Simulation summary

- Ti2PtNiCu2Al2 (space group P-4m2): GGA-PBEsol formation enthalpy -0.61 eV atom⁻¹
- cubic HfSrO3, initial space group: Pm-3m: SevenNet-0 (machine-learned potential) formation enthalpy -3.40 eV atom⁻¹ [measured: HfSrO3 (Pnma): formation enthalpy = -1784 kJ/mol (298 K, Kubaschewski's thermochemical tables)]
- intermetallic Cu5Co7 (space group P3m1): GGA-PBEsol formation enthalpy 0.09 eV atom⁻¹
- In3LiAs2S2 (space group P-4m2): r²SCAN formation enthalpy -0.74 eV atom⁻¹
- potassium lithium tin iodide KLiSn4I10 (space group I422): r²SCAN formation enthalpy -0.87 eV atom⁻¹
- lithium yttrium antimonide Li3YSb2 (space group P-3m1): HSE06 (remark: doubtful: it includes the strain energy of another functional's geometry) formation enthalpy -0.97 eV atom⁻¹
- BiSeO (space group I4/mmm): mBEEF formation enthalpy -0.76 eV atom⁻¹
- TiRu3CN3 (space group P3m1): r²SCAN formation enthalpy -0.05 eV atom⁻¹
- uranium chromium carbide UCr4C4 (space group I4/m): HSE06 formation enthalpy 0.25 eV atom⁻¹
- BiInTlLaSe4 (space group P2/m): HSE06 (remark: doubtful: it includes the strain energy of another functional's geometry) formation enthalpy -0.99 eV atom⁻¹
- intermetallic FeRhCu (space group P4/nmm): MACE-MPA-0 (machine-learned potential) formation enthalpy 0.07 eV atom⁻¹
- intermetallic TaAl6 (space group C2/m): HSE06 formation enthalpy -0.09 eV atom⁻¹
- silver bromide AgBr4 (space group C2/m): rev-vdW-DF2 formation enthalpy -0.34 eV atom⁻¹
- intermetallic Ti5Ta (space group P-62m): r2SCAN+SOC formation enthalpy 0.06 eV atom⁻¹
- Ti3Ir (space group P4/mmm): r2SCAN+D3(BJ)-ATM formation enthalpy -0.56 eV atom⁻¹
- intermetallic Mo4Ru5Al (space group P4/mmm): PET-OMat-S (machine-learned potential) formation enthalpy -0.08 eV atom⁻¹
- In3TiSn2O6 (space group C2/c): r²SCAN formation enthalpy -1.54 eV atom⁻¹
- Sc6TeS4 (space group C2/m): HSE06 formation enthalpy -1.69 eV atom⁻¹
- PbHg4S5 (space group I-4m2): GGA-PBEsol formation enthalpy -0.18 eV atom⁻¹
- intermetallic ZrGa6 (space group Fm-3m): r²SCAN formation enthalpy -0.22 eV atom⁻¹
- MgRb2Po2 (space group Ibam): PET-MAD-S 1.6 (machine-learned potential) formation enthalpy -1.09 eV atom⁻¹
- K3SiF7 (space group P4/mbm): SevenNet-l3i5 (machine-learned potential) formation enthalpy -3.11 eV atom⁻¹
- titanium platinum silicide TiPtSi (space group P-62m): SevenNet-l3i5 (machine-learned potential) formation enthalpy -0.98 eV atom⁻¹
- intermetallic TaPdNi2 (space group P4/mmm): r²SCAN formation enthalpy -0.19 eV atom⁻¹
- magnesium cadmium zinc sulfide Mg2CdZnS4 (space group P1): HSE06 formation enthalpy -1.19 eV atom⁻¹
- intermetallic VWFe2Co8 (space group P-4m2): GGA-PBEsol (remark: doubtful) formation enthalpy 0.03 eV atom⁻¹
- intermetallic AlMoIrRh (space group Pmmm): RPA@r2SCAN formation enthalpy -0.28 eV atom⁻¹
- Y3C2 (space group R-3m): MACE-MPA-0 (machine-learned potential) formation enthalpy -0.33 eV atom⁻¹
- intermetallic Ni3Ag (space group Pmm2): RPA@PBEsol (remark: doubtful: it includes the strain energy of another functional's geometry) formation enthalpy 0.23 eV atom⁻¹
- BaErP2O8 (space group P-3m1): MACE-MPA-0 (machine-learned potential) formation enthalpy -2.89 eV atom⁻¹
- intermetallic LaIrIn2 (space group Cmcm): HSE06 (remark: doubtful: it includes the strain energy of another functional's geometry) formation enthalpy -0.61 eV atom⁻¹
- Cd2HgMgTe4 (space group Cm): r²SCAN formation enthalpy -0.59 eV atom⁻¹